DFT results

Within DFT-r2SCAN, tungsten monocarbide (P6_3mc) is found to have a V/N of 13 A^3/atom. As measured, WC (P-6m2) has a volume of 10.32 Å³/atom (diffraction).
Al2ZnNiBe2 (Pm) (external pressure of 12 GPa) was studied in DFT-PBE, where its electronic density of states near the Fermi level (within about 0.4 eV) equals 0.300 states/eV per atom.
Ni2PtFe (C2/m) was studied in DFT-PBE, where its net magnetization equals 1.1 μB/atom.
WSnO5 (Pm) ((010) in-plane biaxial strain of +0.75%) was studied in PBE0@PBE, where its computed minimum direct energy gap equals 3.636 eV.
ilmenite-type zinc metatitanate (+2.4% uniaxial deformation along [11-20]) was studied in DFT-PBE, where its V/N equals 11 A^3/atom.
HfTi3Si4 (Pm) was studied in MACE-MPA-0 (machine-learned potential), where its V/N equals 15 A^3/atom.
Zn4WO7 (F-43m) (-2% biaxial strain in the (111) plane) was studied in DFT-PBE (remark: doubtful: it includes the strain energy of another functional's geometry), where its energy relative to the unstrained structure equals 28.08 meV/atom.
platinum was studied in AM05, where its bulk elastic modulus equals 294 GPa. In experiments on it, the bulk modulus is 276 GPa (fcc).
Within DFT-PBEsol, Ni2Co2Fe3 (Cm) ((010) biaxial strain, ε∥ = +4.5%, ε⊥ = 0) is found to have a net magnetization of 1.8 μB/atom.
Within DFT-r2SCAN, TiZr2GeO8 (Cm) is found to have a V/N of 13 A^3/atom.
Within DFT-PBE, Au2Cs2Br5Cl (Fmm2) ((001) in-plane biaxial strain of -1.5%) is found to have an energy relative to the unstrained structure of 1.321 meV/atom and an average in-plane stress (tensile positive) of -0.363 GPa.
CoMn3P4O16 (Pm) was studied in PBE+U, where its cell length a equals 4.884 angstrom, its unit-cell edge length b equals 6.011 angstrom, its c-axis lattice parameter equals 9.804 angstrom and its β (conventional cell) equals 90.20 deg.